L11 CuPt (R-3m), palladium substitutional on platinum, 1 in 16
functional: GGA-PBEsol
lattice constant a: 2.695 Å
unit-cell parameter c: 12.76 Å
average distance from the dopant site to its 12 nearest neighbors: 2.663 Å
volume change per atom: -0.164 %

Sr4AlTaO8 (C2/m), N substituting for O (next to 1 Ta), 6.25% N
functional: GGA-PBE
lattice constant a: 13.32 Å
length of lattice vector b: 3.961 Å
unit-cell parameter c: 7.815 Å
average nearest-neighbor distance at the doped site: 2.044 Å
volume change per atom: 0.684 %

cubic AgYCs2F6 (Fm-3m)
functional: r²SCAN
lattice constant a: 9.222 Å
crystallographic density D_x: 4.883 g/cm³
avg. NN distance r_NN: 2.413 Å
min. internuclear distance: 2.166 Å

rhombohedral Au3Rb2KSb2 (R-3m), barium substitutional on potassium, 1 in 4
functional: r²SCAN
lattice constant a: 6.500 Å
unit-cell parameter c: 21.52 Å
average distance from the dopant site to its 18 nearest neighbors: 4.064 Å
volume change per atom: -1.281 %

trigonal Ga2InBP4 (P3m1), tin substitutional on indium, 1 in 4
functional: GGA-PBE
lattice constant a: 3.809 Å
unit-cell parameter c: 12.68 Å
average distance from the dopant site to its 4 nearest neighbors: 2.497 Å
volume change per atom: 0.585 %

InYAl2N4 (P-42m), C substituting for N, 6.25% C
functional: GGA-PBEsol
lattice constant a: 4.688 Å
unit-cell parameter c: 4.872 Å
average distance from the dopant site to its 4 nearest neighbors: 2.128 Å
volume change per atom: 0.699 %

hexagonal MoZrS4 (P-6m2)
functional: r2SCAN+D3(BJ)
lattice constant a: 3.362 Å
unit-cell parameter c: 12.30 Å

monoclinic CsHSO4 (cesium hydrogen sulfate) (P2_1/c)
functional: r²SCAN
lattice constant a: 8.166 Å
length of lattice vector b: 5.783 Å
unit-cell parameter c: 11.04 Å
interaxial angle β in the conventional cell: 119.2 degrees
experiment: a = 7.781, b = 8.147, c = 7.722 Å (single crystal, single-crystal X-ray diffraction, on the paper's own axes)

orthorhombic Ni5Pt3PdFe3 (Pmmm), copper substitutional on nickel (site 1 of 3), 10% Cu
functional: GGA-PBEsol
lattice constant a: 3.686 Å
length of lattice vector b: 3.726 Å
unit-cell parameter c: 10.80 Å
average distance from the dopant site to its 12 nearest neighbors: 2.559 Å
volume change per atom: 0.384 %

tetragonal ordered PbS0.2Se0.8 (I4/mmm)
functional: GGA-PBEsol
lattice constant a: 4.286 Å
unit-cell parameter c: 30.29 Å
crystallographic density D_x: 8.263 g/cm³
avg. NN distance r_NN: 3.003 Å
min. internuclear distance: 2.953 Å

orthorhombic Ni2Pd4Ge3 (Amm2), lithium substitutional on palladium (site 3 of 3), 6.25% Li
functional: r²SCAN
lattice constant a: 3.495 Å
length of lattice vector b: 11.00 Å
unit-cell parameter c: 6.505 Å
average distance from the dopant site to its 4 nearest neighbors: 2.538 Å
volume change per atom: -0.644 %

rock-salt hafnium nitride (Fm-3m), tin substitutional on hafnium, 6.25% Sn
functional: GGA-PBEsol
lattice constant a: 4.515 Å
average distance from the dopant site to its 6 nearest neighbors: 2.296 Å
volume change per atom: 1.654 %

B2 iron rhodium
functional: GGA-PBEsol
lattice constant a: 2.964 Å
crystallographic density D_x: 10.13 g/cm³
avg. NN distance r_NN: 2.567 Å
avg. distance from Rh to its 8 NNs: 2.567 Å
experiment: a = 2.99 Å (B2)

CoCu4 (C2/m)
functional: GGA-PBEsol
lattice constant a: 8.335 Å
length of lattice vector b: 2.472 Å
unit-cell parameter c: 6.168 Å
crystallographic density D_x: 9.335 g/cm³
avg. NN distance r_NN: 2.472 Å
interaxial angle β in the conventional cell: 118.8 degrees

monoclinic Cu3Ni2 (C2/m)
functional: r²SCAN
lattice constant a: 7.849 Å
length of lattice vector b: 3.544 Å
unit-cell parameter c: 5.558 Å
crystallographic density D_x: 9.302 g/cm³
avg. NN distance r_NN: 2.481 Å
interaxial angle β in the conventional cell: 134.6 degrees

novgorodovaite (CaCH2O3Cl)
functional: GGA-PBEsol
lattice constant a: 9.774 Å
length of lattice vector b: 7.256 Å
unit-cell parameter c: 6.921 Å
crystallographic density D_x: 2.471 g/cm³
avg. NN distance r_NN: 1.412 Å
interaxial angle β in the conventional cell: 131.1 degrees
experiment: b = 7.38 Å (single crystal, 297 K, single-crystal X-ray diffraction, on the paper's own axes)

ferroelectric lithium niobate (R3c)
functional: GGA-PBEsol
lattice constant a: 5.133 Å
unit-cell parameter c: 13.81 Å
crystallographic density D_x: 4.673 g/cm³
avg. NN distance r_NN: 1.917 Å
avg. distance from Nb to its 6 NNs: 1.997 Å
experiment: a = 5.151, c = 13.867 Å (powder XRD of ground crystal), density 4.64 g/cm³ (trigonal, X-ray density)

tetragonal Li2CaSiO4 (lithium calcium silicate) (I-42m)
functional: r²SCAN
lattice constant a: 5.032 Å
unit-cell parameter c: 6.454 Å
crystallographic density D_x: 2.967 g/cm³
avg. NN distance r_NN: 1.813 Å
min. internuclear distance: 1.641 Å
experiment: a = 5.047, c = 6.486 Å (diffraction)

hexagonal Ru3YB2 (P6/mmm)
functional: r²SCAN
lattice constant a: 5.479 Å
unit-cell parameter c: 3.023 Å
crystallographic density D_x: 8.742 g/cm³
avg. NN distance r_NN: 2.327 Å
avg. distance from Y to its 20 NNs: 3.128 Å
experiment: a = 5.471, c = 3.027 Å (295 K, powder X-ray diffraction)

orthorhombic ZrHf2Y (Pmm2), tungsten substitutional on hafnium (next to 6 Hf, 2 Y and 4 Zr), 6.25% W
functional: r²SCAN
lattice constant a: 3.278 Å
length of lattice vector b: 5.165 Å
unit-cell parameter c: 5.749 Å
average distance from the dopant site to its 12 nearest neighbors: 3.211 Å
volume change per atom: -1.274 %

tetragonal Ti4Zr4N5 (P-4m2), carbon substitutional on nitrogen (next to 2 Ti and 4 Zr), 10% C
functional: r²SCAN
lattice constant a: 4.432 Å
unit-cell parameter c: 9.039 Å
average distance from the dopant site to its 6 nearest neighbors: 2.219 Å
volume change per atom: 0.678 %

monoclinic Al5Cu2Ag2Ni (Cm)
functional: GGA-PBEsol
lattice constant a: 12.13 Å
length of lattice vector b: 4.079 Å
unit-cell parameter c: 7.181 Å

α-tantalum hemicarbide
functional: GGA-PBEsol
lattice constant a: 3.097 Å
unit-cell parameter c: 4.927 Å
experiment: a = 3.106, c = 4.946 Å (293 K, diffraction)

orthorhombic Ni3Co2 (Immm)
functional: GGA-PBEsol
lattice constant a: 2.436 Å
length of lattice vector b: 3.474 Å
unit-cell parameter c: 12.24 Å
crystallographic density D_x: 9.423 g/cm³
avg. NN distance r_NN: 2.429 Å
min. internuclear distance: 2.427 Å
experiment: Co0.4Ni0.6 (alloy, Fm-3m): density 9 g/cm³ (film, electrodeposited)

rhombohedral HfBa4O6 (R-3c)
functional: GGA-PBEsol
lattice constant a: 10.32 Å
unit-cell parameter c: 12.85 Å
crystallographic density D_x: 6.924 g/cm³
avg. NN distance r_NN: 2.348 Å
avg. distance from Hf to its 6 NNs: 2.116 Å

triclinic ordered Sb2Se1.5Te1.5 (P-1)
functional: PBE+D3(BJ)
lattice constant a: 4.149 Å
length of lattice vector b: 7.197 Å
unit-cell parameter c: 9.977 Å

vacancy-ordered double perovskite rubidium hexabromostannate, indium substitutional on tin, 1 in 4
functional: r²SCAN
lattice constant a: 10.73 Å
average distance from the dopant site to its 6 nearest neighbors: 2.681 Å
volume change per atom: -0.549 %

Y2TaNbO8 (C2)
functional: GGA-PBEsol
lattice constant a: 6.959 Å
length of lattice vector b: 10.90 Å
unit-cell parameter c: 5.047 Å
crystallographic density D_x: 6.643 g/cm³
avg. NN distance r_NN: 1.959 Å
avg. distance from Ta to its 4 NNs: 1.910 Å

ThCr2Si2-type Co2LaP2 (I4/mmm)
functional: GGA-PBEsol
lattice constant a: 3.727 Å
unit-cell parameter c: 11.07 Å
crystallographic density D_x: 6.886 g/cm³
avg. NN distance r_NN: 2.371 Å
min. internuclear distance: 2.191 Å
experiment: a = 3.815, c = 11.04 Å

CdI2-type hafnium disulfide, phosphorus substitutional on sulfur, 1 in 18
functional: r2SCAN+D3(BJ)
lattice constant a: 3.625 Å
unit-cell parameter c: 5.761 Å
average distance from the dopant site to its 3 nearest neighbors: 2.552 Å
volume change per atom: -1.458 %

AuGa (Pnma), Si substituting for Ga, 12.5% Si
functional: GGA-PBE
remark: doubtful: the k-mesh, or the interpolation on it, may be too coarse
lattice constant a: 6.420 Å
length of lattice vector b: 3.587 Å
unit-cell parameter c: 6.401 Å

GaTlSeTe, freestanding sheet
functional: GGA-PBEsol
lattice constant a: 4.035 Å
vertical height h between the lowest and highest atoms: 5.253 Å